Simulation summary

Compound; Symmetry; Case; Method; Calculated bandgap [eV]; experiment
BiVO4; I4/mcm, No. 140; -; GGA-PBE; 1.6; -
CuNbN2; R-3m; -; HSE; 1.2; optical gap = 1.3 eV (optical absorption onset)
SrV2O6; Cc, No. 9; -; r²SCAN; 2.7; -
Ag2Au4S3; Pnn2, No. 34; -; r2SCAN+rVV10; 1.1; -
ordered TlBr0.5Cl0.5; Amm2, No. 38; -; G0W0 with spin-orbit coupling; 3.4; -
TlBiOF2; Pm; -; r²SCAN; 2.1; -
Cs2RbI3; P4/mmm, No. 123; -; HSEsol; 4.7; -
LuY2O4I; P4/mmm, No. 123; -; HSE; 2.9; -
RbSrSb; P4/nmm, No. 129; treated as non-magnetic; r²SCAN; 1.7; -
monoclinic Ga2S3; Cc; -; HSE; 3.0; band gap = 3.4 eV
Na3AlAs2; Ibam, No. 72; -; r2SCANh; 1.9; -
AuPS4; C2/m; -; HSE; 2.2; -
Li2BaCaN2; P-4m2; -; r²SCAN; 0.7; -
ZrBrCl2; Pmmn, No. 59; -; HSE; 1.0; -
LiCaBi; P-62m, No. 189; -; HSE; 1.2; -
cubic CsPbCl3; -; -; DD-r2SCANH with spin-orbit coupling; 2.3; -
vacancy-ordered double perovskite Cs2PdBr6; Fm-3m, No. 225; -; HSE; 1.5; band gap = 1.6 eV
AgAsTeO6; Imma, No. 74; -; r²SCAN; 0.0; -
Zr4RuB2As; I4/mcm, No. 140; -; r²SCAN; 0.0; -
Tl2PbSiTe4; I-42m, No. 121; -; HSE; 1.1; -
ScHfZrCl7; C2; -; HSE; 0.5; -
TaO2Cl2; P-1, No. 2; -; HSE; 2.5; -
RbPaSe3; Pm-3m, No. 221; -; HSE; 1.6; -
CdCO3; P-62c; -; HSE; 4.4; -